Compound & Space group & Case & Method & Remark & Result & measured \\
\hline
HfZrS4 & C2/m & -4.5% uniaxial strain along [010] & rev-vdW-DF2 & - & strain energy per atom 20.53 meV per atom; uniaxial stress (+ tensile, − compressive) -6.529 GPa & - \\
MgAl2Se4 & I422 & - & r²SCAN & - & formation enthalpy -0.97 eV/atom & - \\
hexagonal La2O3 & P-3m1 & +0.75% uniaxial strain along [1-100] & WC & - & average volume per atom 16.1 Å³/atom & unstrained La2O3 (Ia-3): volume = 18.62 Å³/atom (diffraction) \\
SrPtP2 & P2/m & - & r²SCAN & - & average volume per atom 21.7 Å³/atom & - \\
n = 3 Ruddlesden–Popper Sr4Ti3O10 & - & -0.5% biaxial strain in the (001) plane & r²SCAN+D3(BJ) & without LO-TO splitting & highest-frequency Γ mode without LO–TO splitting 742 cm-1 & - \\
Cu3Au-type VPt3 & - & +2% uniaxial strain along [111], other dimensions held & r²SCAN & doubtful & magnetic moment per atom 0.33 μ_B/atom & unstrained VPt3 (Cu3Au type, Pm-3m): saturation moment per atom = 0.0253 μB (atomically ordered) \\
Hf3W2 & R-3m & - & vdW-DF3-opt2 & - & formation enthalpy 0.02 eV/atom & - \\
Ti3Se2S4 & C2/m & at 1 GPa & r²SCAN+D3(BJ) & - & density of electronic states g(E) within roughly 0.2 eV on either side of the Fermi level 0.130 states/eV per atom & - \\
InSb2Te & P-1 & -1% biaxial strain in the (010) plane & PBEsol & - & average volume per atom 28.9 Å³/atom & - \\
Au4CuSi & Cmmm & on the lattice of Au4CuGa & LDA & - & density of electronic states g(E) within roughly 0.2 eV on either side of the Fermi level 0.320 states/eV per atom & - \\
Zr2CN4 & P-3m1 & - & HSE06 & - & calculated VBM–CBM gap 3.05 eV & - \\
MnIn12 & Im-3 & - & AM05 & - & calculated VBM–CBM gap 0.00 eV & - \\
beta-brass (ZnCu) & Pm-3m & - & LDA & - & average volume per atom 11.9 Å³/atom & volume = 12.77 Å³/atom (diffraction) \\
Nb4CN & P-3m1 & - & SevenNet-l3i5 (machine-learned potential) & - & formation enthalpy -0.62 eV/atom & - \\
MgZr2Si & P4/mmm & - & PET-MAD-S 1.6 (machine-learned potential) & - & elastic tensor component C44 71.93 GPa; Poisson's ratio ν_H in the Hill approximation 0.296; aggregate compressional wave velocity V_P 5.382 km/s; polycrystalline transverse sound velocity 2.894 km/s; Debye temperature from elastic wave velocities 360.1 K & - \\
Sr2Ru2NiIrAs4 & C222 & - & vdW-DF3-opt2 & - & average volume per atom 19.5 Å³/atom & - \\
Y2Sc6N & Fm-3m & - & PBEsol & - & average volume per atom 22.7 Å³/atom & - \\
Ga7As6P & I-4m2 & - & r²SCAN & - & calculated VBM–CBM gap 1.13 eV & - \\
BeCd3ZnTe5 & R3m & - & SOGGA & - & formation enthalpy -0.27 eV/atom & - \\
BaGeF4 & Amm2 & - & r²SCAN & - & cell parameter a 5.496 Å; unit-cell edge length b 6.281 Å; unit-cell edge length c 6.289 Å; density 4.374 g cm⁻³; nearest-neighbor distance averaged over all atoms 2.133 Å & - \\
LuScSe2 & R3m & - & PET-MAD-S 1.6 (machine-learned potential) & - & VRH shear modulus G 49.06 GPa; Young's modulus E in the Hill approximation 123.7 GPa; elastic tensor component C11 138.9 GPa; elastic tensor component C12 46.49 GPa; elastic tensor component C13 66.07 GPa; elastic tensor component C33 142.1 GPa & - \\
SnGe6Pb & R3m & - & r²SCAN & - & average volume per atom 26.5 Å³/atom & - \\
LiAlGe & F-43m & - & AM05 & - & calculated VBM–CBM gap 0.00 eV & - \\
Al5P3Se3 & Pmm2 & - & HSE06 & - & calculated lowest direct bandgap 1.825 eV & - \\
AgCu & Pm-3m & - & r²SCAN & - & formation enthalpy 0.14 eV/atom & - \\
SrFeRhP2 & I-4m2 & - & optB88-vdW & - & elastic tensor component C33 105.0 GPa; elastic tensor component C44 30.48 GPa; Poisson's ratio ν_H in the Hill approximation 0.282; aggregate compressional wave velocity V_P 5.218 km/s; polycrystalline transverse sound velocity 2.875 km/s; Debye temperature from elastic wave velocities 365.9 K & - \\
ScInAuAl & Pmmm & - & PBEsol & - & Debye temperature from elastic wave velocities 305.8 K & - \\
Ni3Pd & I4/mmm & on the lattice of Pt3Pd & LDA & - & magnetic moment per atom 0.62 μ_B/atom & unstrained Ni0.75Pd0.25 (alloy, Fm-3m): saturation moment per atom = 0.59 μB \\
PtN2O2 & R-3m & - & BEEF-vdW & - & conduction-band effective mass 3.18 mₑ & - \\
LiNbSO6 & R3 & - & PBEsol & - & bulk modulus K 154 GPa & - \\
Mg2Cd5STe6 & R3m & - & r²SCAN & - & hole effective mass (harmonic mean over directions) 0.336 mₑ & - \\
Rh3CuNi4 & P4/mmm & - & SCAN & doubtful: it includes the strain energy of another functional's geometry & formation enthalpy 0.05 eV/atom & - \\